Computed values

Compound; Space group; experiment; Functional; Formation energy [eV/atom]
Al7Ga4Mg3; C2/m, #12; -; r2SCAN; 0.0
Pd7ZnP2Te2; I4/mmm; -; r2SCAN; -0.4
Ca2LaAu6; P6/mmm; -; r2SCAN; -0.8
ScSrAsH2; Cmcm, #63; -; r2SCAN; -1.1
U3Fr2S6; C2/m, #12; -; r2SCAN+rVV10; -1.8
Ge3AsTe4; Imm2, #44; -; r2SCAN+rVV10; 0.0
Cs4OF2; Pbam, #55; -; r2SCAN+rVV10; -2.2
Mn4Ho8Ba5O21; I4/m, #87; -; r2SCAN+U; -3.3
Co5Ge3; Cmcm, #63; -; r2SCAN; 0.0
Sn2Al3MnSc3; P-62m, #189; -; r2SCAN; -0.5
Pd2LaCa; P4/mmm, #123; -; r2SCAN; -0.7
Pt2IrLa3; C2/m, #12; -; r2SCAN; -1.1
α-CrF4; P42/mnm; formation enthalpy = -1203 kJ/mol (give or take 0.027, at 298 K, from gas-phase and heterogeneous equilibria); r2SCAN+U+rVV10; -2.6
Sc6Ge2SbSe3; C2/m, #12; -; r2SCAN; -1.4
PtIr4Rh4; I4/mmm, #139; -; r2SCAN; 0.0
Al4Ni15Cr; P4/mmm, #123; -; r2SCAN; -0.3